Computed values

Ga2NP (space group P3m1)
functional: MACE-MPA-0 (machine-learned potential)
volume per atom: 16.1 Å³/atom

monoclinic Cd₂ZnSSe₂ (space group Cm), +2% biaxial strain in the (100) plane
functional: PBEsol
strain energy: 4.481 meV atom⁻¹
average in-plane stress (tensile positive): 1.488 GPa

trigonal TiMoS₂Se₂ (space group P3m1), +3% biaxial strain in the (0001) plane
functional: rVV10
remark: doubtful
N(E) within ~0.2 eV of EF: 0.249 states/eV per atom

trigonal Sc₂AlN₃ (space group P3̄m1), at 3 GPa
functional: PBEsol
volume per atom: 10.1 Å³/atom

hexagonal RhPb (space group P6₃/mmc), on the lattice of RhSn
functional: r2SCAN
remark: without LO-TO splitting
highest phonon wavenumber at q = 0 (without LO–TO splitting): 213 cm⁻¹

tetragonal Sr₂ZrRuO₆ (space group I4/m), -2.4% biaxial strain in the (100) plane
functional: MS2
total magnetic moment per atom: 0.20 Bohr magnetons per atom

Ni2CuSn (space group Amm2), +1.12% shear strain between [010] and [001]
functional: LDA
N(E) within ~0.2 eV of EF: 0.624 states/eV per atom

tetragonal La₂ScAlO₆ (space group I4/m), +2% uniaxial strain along [100], other dimensions held
functional: PBEsol
effective mass of electrons: 0.69 m_e

trigonal Pb₃ZnSe₄ (space group P3m1)
functional: PBEsol
formation enthalpy: -0.37 eV per atom

KNbO3 (space group Amm2), +1.5% shear strain between [100] and [010]
functional: GW (G0W0 from PBE)
calculated electronic band gap: 3.18 eV

Cd3MgCu2O6 (space group P31m)
functional: r2SCAN+rVV10
formation enthalpy: -1.17 eV per atom

ZrTiTa2Si2 (space group Amm2), at 3 GPa
functional: PBE
N(E) within ~0.2 eV of EF: 0.842 states/eV per atom

zincblende gallium phosphide, +2% uniaxial strain along [110]
functional: PET-OMat-S (machine-learned potential)
remark: without LO-TO splitting
highest phonon wavenumber at q = 0 (without LO–TO splitting): 345 cm⁻¹
measured: unstrained GaP (zincblende, F-43m): highest zone-centre phonon = 365 cm⁻¹ (quoted experimental phonon frequency)

tetragonal Ge₂Si (space group I4̄m2), +2% biaxial strain in the (110) plane
functional: r2SCAN
remark: doubtful
effective mass of electrons: 0.26 m_e

orthorhombic CoAuSn₈ (space group C222), on the lattice of PdAuSn8
functional: r2SCAN
N(E) within ~0.2 eV of EF: 0.387 states/eV per atom

monoclinic BaCaMg₄As₄ (space group P2/m), -2.4% biaxial strain in the (001) plane
functional: PBEsol
longest center-to-vertex distance in the Ba coordination polyhedron: 3.195 angstrom
strain perpendicular to the (001) plane: 1.497 %